Compound & Space group & System & expt. & Functional & Remark & Result \\
\hline
magnesium silicide & Fm$\bar{3}$m & +2% uniaxial strain along [111] & unstrained Mg2Si (Fm-3m): smallest direct gap 2.17 eV & HSE06 & - & calculated minimum vertical band gap 2.350 eV; strain energy 2.914 meV/atom; uniaxial stress (tension positive) 2.178 GPa \\
4H-ZnS & P63mc & - & band gap 3.85 eV (4H) & MVS & - & calculated minimum vertical band gap 3.401 eV \\
MgCd$_3$S$_4$ & P$\bar{4}$3m & -2.4% biaxial strain in the (001) plane, other dimensions held & - & r2SCAN & - & calculated minimum vertical band gap 2.235 eV \\
BeCN$_2$ & I$\bar{4}$2d & - & - & GLLB-SC & - & calculated minimum vertical band gap 6.859 eV \\
GaBP$_2$ & R3m & +3% biaxial strain in the (0001) plane & - & LDA & - & calculated minimum vertical band gap 0.966 eV \\
tetradymite-type Sb$_2$SeTe$_2$ & - & - & band gap 0.34 eV (296 K, optical transmission) & GW (G0W0 from HSE06) & - & calculated minimum vertical band gap 0.379 eV \\
AlBr$_2$I & P$\bar{1}$ & at 2 GPa & - & LDA+SOC & - & calculated minimum vertical band gap 3.323 eV \\
Lu$_2$BiAsO$_8$ & C2 & +2.4% biaxial strain in the (001) plane & - & HSE06 & doubtful: the cells may differ in a second way, such as a distortion that only some of them made, so their differences needn't come from the stated change & calculated minimum vertical band gap 3.009 eV \\
Mg$_4$SnS$_5$ & Immm & - & - & MS1 & - & calculated minimum vertical band gap 1.490 eV \\
MgCdHg$_2$Se$_4$ & Pm & on the lattice of MgCdHg2S4 & - & r2SCAN & doubtful: a control may not isolate what it is meant to, or may not be quite as described & calculated minimum vertical band gap 1.106 eV \\
InAlP$_2$ & P$\bar{4}$m2 & +1% biaxial strain in the (110) plane & In0.5Al0.5P (zincblende random alloy, F-43m): smallest direct gap 2.6 eV (film, low-temperature optical absorption) & r2SCAN & - & calculated minimum vertical band gap 2.071 eV \\
Cu$_2$Ga$_2$SeTe$_3$ & C2 & -3.6% biaxial strain in the (001) plane, other dimensions held & - & HSE06 & - & calculated minimum vertical band gap 1.546 eV; strain energy 29.30 meV/atom; half-trace of the in-plane stress tensor (compression negative) -5.403 GPa \\
MgZnSe2 & R3m & +3% biaxial strain in the (0001) plane, other dimensions held & - & GLLB-SC & - & calculated minimum vertical band gap 2.542 eV \\
aluminum monoxycarbide & P$\bar{4}$m2 & - & - & r2SCAN+rVV10 & - & calculated minimum vertical band gap 1.735 eV \\
Sc2ZnGeN4 & I-4 & +2.4% biaxial strain in the (110) plane, other dimensions held & - & HSE06 & - & calculated minimum vertical band gap 4.025 eV \\
KNbF6 & Fm-3m & - & - & HSE06 & - & calculated minimum vertical band gap 7.846 eV \\
MgHfSiO5 & Cc & - & - & r2SCAN+D3(BJ)-ATM & - & calculated minimum vertical band gap 5.210 eV \\
silver zinc tin sulfide & I$\bar{4}$2m & -1% biaxial strain in the (110) plane & - & RS-DDH & - & calculated minimum vertical band gap 1.412 eV \\
InAlPSb & R3m & on the lattice of GaAlPSb & - & M06-SX & - & calculated minimum vertical band gap 0.507 eV \\
Rb$_4$Sr$_4$AsPBi$_2$ & I4mm & on the lattice of Cs4Sr4AsPBi2 & - & HSEsol & - & calculated minimum vertical band gap 1.194 eV \\
InAl3N4 & P3m1 & +0.8% biaxial strain in the (0001) plane & - & WC & - & calculated minimum vertical band gap 1.526 eV \\
ZnAlAsO & Pca2$_1$ & - & - & DD-r2SCANH & - & calculated minimum vertical band gap 1.951 eV \\
PbSi$_4$C$_5$ & I$\bar{4}$ & - & - & HSEsol & - & calculated minimum vertical band gap 3.223 eV \\
Ga$_4$C$_3$ & R$\bar{3}$m & +1.6% biaxial strain in the (0001) plane & - & GW (G0W0 from r2SCAN) & - & calculated minimum vertical band gap 1.877 eV \\
Na$_2$PtI$_6$ & R$\bar{3}$ & -1.5% uniaxial strain along [11-20] & - & HSEsol & - & calculated minimum vertical band gap 2.016 eV \\
PdZnF$_4$ & I$\bar{4}$ & - & - & CAM-B3LYP & doubtful: it relaxed to a cell whose proportions differ from the given one's by over 8% & calculated minimum vertical band gap 7.343 eV \\
Ba$_4$BiP$_3$O$_{10}$ & P1 & - & - & r2SCAN & doubtful: this method may have relaxed the cell to another structure than the given one & calculated minimum vertical band gap 3.025 eV \\
NaScOsH6 & F-43m & - & - & HLE16 & - & calculated minimum vertical band gap 2.744 eV \\
Y$_2$CN$_2$O$_2$ & P6$_3$/mmc & - & - & WC & - & calculated minimum vertical band gap 4.121 eV \\
InB$_3$N$_4$ & P$\bar{4}$3m & +2% biaxial strain in the (111) plane & - & HSE06 & - & calculated minimum vertical band gap 4.490 eV \\
Pb$_3$Hf$_2$O$_7$ & I4/mmm & - & - & revPBE0 & - & calculated minimum vertical band gap 3.794 eV \\
TiO2 & I4/mmm & - & TiO2 (anatase, I41/amd): smallest direct gap 3.5 eV & HSE06 & - & calculated minimum vertical band gap 5.028 eV \\